First-principles data

Calculations on luzonite-type InGa3As4 (-1.2% equibiaxial strain in (001)) with GW (G0W0@PBE) yield a computed minimum direct band gap of 0.905 eV. As measured, In0.25Ga0.75As (alloy, F-43m) has a band gap of 1.18 eV (film, strained on GaAs, optical measurement).

Calculations on B19 WIr (#51) with DFT-PBEsol yield an atomic volume of 15 Å^3/atom. Experimentally, it has a volume of 14.78 Å³/atom (diffraction).

Calculations on CdGa2S2Se2 (#5) (same cell size and shape as ZnGa2S2Se2) with DFT-PBEsol yield an average nearest-neighbor distance ⟨dNN⟩ of 2.336 Å and a mean bond length between the Cd site and its 4 nearest neighbours of 2.534 Å.

Calculations on KAgB2H8 (P3m1) with PBE0@PBE yield a computed band-gap energy of 5.3 eV.

With DFT-PBE, we obtain for La2PbTiO6 (#148) a formation enthalpy of -2.8 eV atom⁻¹.

Calculations on Ta3VO10 (#38) with PBEsol0 yield a computed minimum direct band gap of 3.983 eV.

With HSE06@PBE, we obtain for MgCd3S2Se2 (#8) (-1% equibiaxial strain in (001)) a computed band-gap energy of 1.9 eV.

Calculations on HfZrNbN3 (#164) (+1% axial strain in the [11-20] direction) with PET-OMAD-S (machine-learned potential) yield an atomic volume of 11 Å^3/atom.